Simulation summary

1. Cs2TeS2 [Cmc21]: PET-OMat-S (machine-learned potential) bulk modulus B 12 GPa
2. NaInS2 [C2]: PBEsol bulk modulus B 36 GPa
3. In6AlP7 [R3m]: PET-OMat-S (machine-learned potential) bulk modulus B 61 GPa
4. Sc3Se [Cmcm]: PET-OMAD-S (machine-learned potential) bulk modulus B 67 GPa
5. SnPbAuCl7 [P1]: PET-MAD-S 1.6 (machine-learned potential) bulk modulus B 13 GPa
6. ordered KAuSe0.5S0.5 [Pmc21]: PBEsol bulk modulus B 12 GPa
7. Cd5ZnS4Te2 [P3m1]: PBEsol bulk modulus B 53 GPa
8. BaAu3Ga2 [P6/mmm]: HSE06 bulk modulus B 66 GPa
9. BeCd2Zn2S5 [Imm2]: PBEsol bulk modulus B 74 GPa
10. Ba2NI [R-3m]: PET-OMAD-S (machine-learned potential) bulk modulus B 37 GPa
11. Sr2SI2 [R-3m]: vdW-DF3-opt2 bulk modulus B 20 GPa
12. ordered Cd0.4Zn0.6S0.8Se0.2 [I-4m2]: PBE0 bulk modulus B 67 GPa
13. TaZrB4 [P6/mmm]: PBEsol bulk modulus B 284 GPa
14. CrVO4-type InVO4: r2SCAN bulk modulus B 88 GPa; vs experimental value: bulk modulus = 69 GPa (powder, synchrotron X-ray diffraction in a diamond-anvil cell)
15. RbNa2Ce3S6 [C2/m]: PET-OMat-S (machine-learned potential) bulk modulus B 36 GPa
16. RhNiCuAl3 [Amm2]: PBEsol bulk modulus B 151 GPa